Simulation summary

r²SCAN gives Hf3Mo4N4Ti in No. 107 a formation energy of -1.24 eV per atom.

BLYP gives the (110) surface of Co8Al in I4/mmm (10.5 Å film) (remark: doubtful: it includes the strain energy of another functional's geometry) a surface formation energy of 2.33 J m⁻².

DD-RSH-CAM predicts that HfSnPt2Se8 in P2/m has a theoretical max. energy gap near EF of 0.738 eV and a theoretical energy gap between occupied and unoccupied states of 0.738 eV.

HSE06 gives the (100) face of Ca2O4Pt in No. 55 (8.6 Å film) a theoretical smallest direct gap of 1.556 eV.

PBEsol predicts that O5Pb2S in No. 12 has a V/N of 15.6 Å³ per atom. In experiments on it, the volume is 15.39 Å³/atom (diffraction).

rev-vdW-DF2 predicts that a 2D sheet of S4Se2SnW2 in No. 8 (1 layer) has a theoretical smallest direct gap of 0.484 eV.

PBEsol gives the (11-20) surface of Co5Pd in P-3m1 (7.6 Å film) a magnetic moment of 1.48 μB per atom.

PBEsol gives a neutral interstitial O atom in Al3Ga2N5 in No. 12 (40-atom cell, from the pure elements) an E_form of 1.44 eV.

vdW-DF2 gives a Ge-on-Ga substitution (site 2 of 2) in GaIn3O6 in No. 148 (1 in 4) (remark: doubtful) a substitution energy E_sub of 0.92 eV.

DD-r2SCANH gives a neutral missing Se atom (next to 3 Ba, 1 Ca and 2 Sr) in Ba2CaSe4Sr in No. 10 (32-atom cell) a maximum local spin moment of 0.024 Bohr magnetons.

HSE06 gives the (100) face of AsGaIn4P4 in No. 44 (4.1 Å film) a theoretical band-gap energy of 1.96 eV.

PBEsol gives the (010) face of Al3As4Ga2Sb in No. 44 (4.1 Å film) a surface formation energy of 0.60 J m⁻².

PBEsol predicts that a neutral Hg self-interstitial in F6HgRh in No. 148 (32-atom cell) has a DOS within ~0.4 eV of EF of 0.628 states/eV per atom, a DOS spin polarization near EF of -30.11 %, a total spin magnetic moment of the cell of 1.994 Bohr magnetons and a maximum local spin moment of 0.334 Bohr magnetons.

PBEsol gives the (100) surface of TiTaSb in I4/mmm (8.0 Å film) a DOS within ~0.2 eV of EF of 0.880 states/eV per atom.

PBEsol predicts that the (001) surface of Ba3GeO in Pnma (7.4 Å film) has an electron affinity of 1.70 eV.

rVV10 predicts that a 2D sheet of PbSeTeZn in No. 156 (1 layer) has a hole effective mass (harmonic mean over directions) of 0.171 mₑ.

LDA predicts that Pb substituting for In in HgInCl in I4/mmm (1 in 10) (remark: doubtful: it includes the strain energy of another functional's geometry) has a substitution energy E_sub of 0.30 eV.

r²SCAN gives a neutral interstitial H atom in BaRh2Si9 in No. 2 (48-atom cell, from the pure elements) an E_form of 0.59 eV.

HSE06 gives a neutral Pb interstitial in PbSe2 in Pnnm (24-atom cell) a theoretical max. energy gap near EF of 1.126 eV and a theoretical energy gap between occupied and unoccupied states of 1.126 eV.

r²SCAN predicts that the (010) surface of TiMnSb in Pnma (5.7 Å film) (remark: doubtful) has a nearest-neighbor distance averaged over all atoms of 2.683 Å, a geometric slab thickness excluding atomic radii of 4.724 Å and a min. internuclear distance of 2.636 Å.

r2SCAN+rVV10 predicts that AlFe in No. 74 has a magnetic moment of 1.09 μB per atom.

HSE06 predicts that a vanadium-on-Sn substitution in Cd2Se4Sn in No. 82 (1 in 5) has a theoretical energy gap between occupied and unoccupied states of 1.671 eV, a total spin magnetic moment of the cell of 1 Bohr magnetons and a maximum local spin moment of 1.144 Bohr magnetons.

HSE06 gives an Ag-on-Si substitution in monoclinic O4SiSr2 (1 in 4) (remark: doubtful) a theoretical max. energy gap near EF of 2.786 eV, a theoretical energy gap between occupied and unoccupied states of 1.976 eV, a total spin magnetic moment of the cell of 1 Bohr magnetons and a maximum local spin moment of 0.588 Bohr magnetons.

MS-B86bl predicts that a (001) thin film of CoSe2 (about 10 Å thick) has a DOS within ~0.2 eV of EF of 0.750 states/eV per atom.